crystal, space group, case, method, result, measured
ZnCsSbBr4Cl2, C2, -, r2SCAN+D3(BJ), formation energy from the elements -1.32 eV per atom, -
La2Rh2AlSi, P4mm, -, DFT (PBEsol), D(E) averaged from about 0.2 eV below to about 0.2 eV above EF 0.461 states/eV per atom; polycrystalline shear modulus in the Voigt-Reuss-Hill approximation 38.55 GPa; modulus of elasticity (Hill average) 98.47 GPa; elastic stiffness c11 156.0 GPa; elastic stiffness c12 69.66 GPa; elastic stiffness c13 40.32 GPa, -
Al3WNb2, R-3m, -, DFT (r2SCAN), c-axis resistivity–mean free path product 12.27 10⁻¹⁶ Ω m², -
D022-GaMn3, I4/mmm, -2% uniaxial strain along [001], DFT (PBEsol), net magnetization 0.37 μB per atom, "unstrained GaMn3 (D0_22, I4/mmm): saturation moment per atom = 0.1 μB"
Pt4Ti4Si3Ge, P-43m, -, DFT (r2SCAN), crystallographic density Dx 9.172 g/cm3; average nearest-neighbor distance ⟨dNN⟩ 2.539 angstrom; lattice parameter along the a axis 5.890 angstrom; average distance from Ge to its 4 nearest neighbors 2.584 angstrom; average distance from Si to its 4 nearest neighbors 2.539 angstrom, -
B1 zirconium(IV) carbide, -, -, MS2, cell volume per atom 12.9 A^3/atom, "volume = 12.98 Å³/atom (298 K, diffraction)"
TiPdPtTe3Se3, R3, -, rVV10, maximum zone-centre vibrational frequency of the computational cell 237.8 cm^-1, -
Ga2Al2SbAs3, Pmm2, -, DFT (PBEsol), mh* (harmonic average over directions) 0.132 m₀; polycrystalline shear modulus in the Voigt-Reuss-Hill approximation 37.40 GPa; modulus of elasticity (Hill average) 94.18 GPa; νH 0.259; Vickers hardness (empirical model) 5.647 GPa, -